First-principles data

cubic zirconium oxysulfide, +2.25% biaxial strain in the (001) plane, other dimensions held | DFT-PBEsol | mean electron effective mass 1.00 m_e
TiTaSi2 [P-6m2] | PET-OMAD-S (machine-learned potential) | volume 15.1 Å³/atom
wurtzite BP [P63mc], +3% uniaxial strain along [11-20] | DFT-PBE | lattice constant a 3.213 Å | lattice constant c 5.296 Å | density 2.883 g/cm³ | mean distance to the nearest neighbour 1.965 Å | shortest distance from B to its first shell of neighbours 1.965 Å | longest distance from B to its first shell of neighbours 1.993 Å; vs lab value: unstrained BP (sphalerite, F-43m): density = 2.9 g/cm³ (low-temperature form)
Hg3S2Se [C2] | HSE06@PBE | theoretical band gap 1.58 eV
BaAl2HfO6 [R32], at 6 GPa | DFT-PBE | change in volume -3.501 %
ordered ZnS0.25Se0.75 [Pmm2] | DFT (r2SCAN) (remark: doubtful: it includes the strain energy of another functional's geometry) | formation energy -0.50 eV/atom
NiHf2 [Fm-3m] | DFT (LDA) (remark: without LO-TO splitting) | highest zone-center phonon frequency 192 cm-1
wurtzite CdTe [P63mc] | HSE06@PBE | theoretical band gap 1.48 eV; vs lab value: CdTe (P63mc): band gap = 1.47 eV (film, UV-Vis absorption)
ZrTiH2 [Pmm2] | PET-OMat-S (machine-learned potential) (remark: without LO-TO splitting) | highest zone-center phonon frequency 1383 cm-1
Ga2Se2Te [R3m] | rev-vdW-DF2 | density of states within about 0.2 eV of the Fermi level 0.314 states/eV per atom
MgCuCrO4 [Pnma] | PBE+U | net magnetic moment 0.14 μB/atom
ordered RuGe0.5Si0.5 [P21], +3% uniaxial strain along [100] | DFT (LDA) (remark: doubtful: the gap is so narrow that the bands may be crossed or inverted) | theoretical band gap 0.02 eV; vs lab value: unstrained RuGe0.5Si0.5 (alloy, P213): band gap = 0.2 eV (electrical transport)
ordered CuS0.5Se0.5 [P-6m2] | DFT-PBE | elastic constant C44 -5.93 GPa
Ni [Fm-3m] | r2SCAN+rVV10 | volume 10.4 Å³/atom; vs lab value: volume = 10.94 Å³/atom (293 K, diffraction)
cubic perovskite strontium cobaltite | DFT-PBE | net magnetic moment 0.51 μB/atom; vs lab value: saturation moment per atom = 0.5 μB (cubic perovskite)
KLiAgI3 [Pmm2] | DFT-PBE | theoretical smallest direct gap 2.503 eV
normal spinel cobalt gallate, +1% uniaxial strain along [110] | DFT-PBE | volume 10.8 Å³/atom
Ti2TaVSe8 [Cmm2] | PBE+U | theoretical band gap 0.00 eV
ordered SrBr1.5I0.5 [P-6m2], +0.75% biaxial strain in the (10-10) plane | DFT (LDA) (remark: without LO-TO splitting) | highest zone-center phonon frequency 180 cm-1
LaZn2Pt3 [Cmmm], -0.8% uniaxial strain along [010] | DFT-PBE | energy relative to the unstrained cell 0.325 meV/atom | uniaxial stress, positive in tension -0.722 GPa
CSiO4 [P-6m2] | SevenNet-0+D3(BJ) (machine-learned potential) | lowest optical phonon at the zone centre (negative if imaginary) -233.5 cm⁻¹
ZrTi2N3 [I4/mmm], -1% biaxial strain in the (001) plane | DFT-PBEsol | density of states within about 0.2 eV of the Fermi level 0.376 states/eV per atom | energy relative to the unstrained cell 4.431 meV/atom | mean in-plane stress, positive in tension -7.129 GPa
VSn2S6 [P-3m1], +1.5% uniaxial strain along [0001] | DFT (LDA) | net magnetic moment 0.11 μB/atom
PbSiCSn [R3m] | r2SCAN+rVV10 (remark: doubtful: it includes the strain energy of another functional's geometry) | formation energy 0.37 eV/atom